When trigonal BaSi2 (P-3m1) (at 2 GPa) is calculated with DFT-HSE06, the calculated energy gap is 0.00 eV. In the lab, BaSi2 (phase not stated) at ambient pressure shows a band gap of 1.3 eV (indirect, approximate).
We ran DFT-HSE06 on BaS2 (I4/mcm) and found that its calculated energy gap is 2.25 eV. As measured, BaS2 (C2/c) has a band gap of 2.72 eV (nanostructure, diffuse reflectance).
When MoPt$_4$ (I4/m, no. 87) (biaxial ε$_∥$ = -0.5%, (001) plane) is calculated with PET-OMat-S (machine-learned potential), the atomic volume is 15.4 Å^3/atom.
When Mo$_5$W$_4$ (P$\bar{3}$m1, no. 164) is calculated with HISS, the calculated energy gap is 0.00 eV.